TiTaNbAl5 in P4/mmm by r²SCAN+SOC => volume 16 Å³/atom
B20 PdAl by PET-OMat-S (machine-learned potential) => volume 15 Å³/atom
Nb2AlC MAX phase in P63/mmc by PET-OMat-S (machine-learned potential) => volume 15 Å³/atom
hexagonal Na3Sb by LDA => volume 27 Å³/atom; vs observed: volume 29.48 Å³/atom (diffraction)
BN in F-43m, -2% biaxial strain in the (110) plane by PBEsol => volume 6 Å³/atom; vs observed: unstrained BN (F-43m): volume 5.91 Å³/atom (diffraction)
V2CN in P-6m2 by r²SCAN => volume 10 Å³/atom
TiNbCo6 in P-6m2 by PBEsol => volume 11 Å³/atom
AlB2-type HfB2 in P6/mmm by LDA => volume 9 Å³/atom; vs observed: volume 9.90 Å³/atom (diffraction)
VWGe4 in P4/mmm by MACE-MPA-0 (machine-learned potential) => volume 15 Å³/atom
B2AsSb in P-4m2, at 8 GPa by PBEsol+D3(BJ) => volume 14 Å³/atom
SrB6 in Pm-3m by PET-OMAD-S (machine-learned potential) => volume 10 Å³/atom
otavite (CdCO3) in R-3c by r²SCAN => volume 12 Å³/atom; vs observed: volume 11.39 Å³/atom (diffraction)
Pd in Fm-3m, at 10 GPa by PET-MAD-S 1.6 (machine-learned potential) => volume 14 Å³/atom; vs observed: Pd (Fm-3m) at ambient pressure: volume 14.75 Å³/atom (diffraction)
TaMo2B6 in R-3m by rSCAN => volume 9 Å³/atom
AuCd-type MoIr by PBEsol => volume 15 Å³/atom; vs observed: volume 14.64 Å³/atom (diffraction)
full-Heusler LuPd2Sn by rev-vdW-DF2 => volume 19 Å³/atom; vs observed: volume 18.34 Å³/atom (diffraction)
half-Heusler NbFeSb by PBEsol => volume 17 Å³/atom
zinc-blende InP in F-43m, -1.5% uniaxial strain along [001] by PBE+D3 => volume 26 Å³/atom; vs observed: unstrained InP (F-43m): volume 25.41 Å³/atom (diffraction)
bcc Ta, +1.5% biaxial strain in the (001) plane by EAM (force field) => volume 18 Å³/atom; vs observed: unstrained Ta (Im-3m): volume 18.01 Å³/atom (diffraction)
PtK2 in Fm-3m by PET-OMAD-S (machine-learned potential) => volume 35 Å³/atom
InAl2PAs2 in P3m1 by PBEsol => volume 24 Å³/atom
B3 ZnO by rSCAN => volume 12 Å³/atom; vs observed: ZnO (P63mc): volume 11.80 Å³/atom (diffraction)
Li in Fm-3m by AM05 => volume 20 Å³/atom; vs observed: volume 21.35 Å³/atom (diffraction)
rutile MgF2 in P42/mnm by WC => volume 11 Å³/atom; vs observed: volume 10.88 Å³/atom (diffraction)